{"compound": "β-SnS", "method": "rev-vdW-DF2", "cell volume per atom [Å3/atom]": 24, "measured": "SnS (Pnma): volume = 24.31 Å³/atom (diffraction)"}
{"compound": "PdMgY", "space_group": "P-62m", "method": "r²SCAN", "cell volume per atom [Å3/atom]": 22}
{"compound": "Sn2As", "space_group": "P-3m1", "method": "r2SCAN+rVV10", "cell volume per atom [Å3/atom]": 25}
{"compound": "ThMgO3", "space_group": "Pnma", "method": "r²SCAN", "cell volume per atom [Å3/atom]": 12}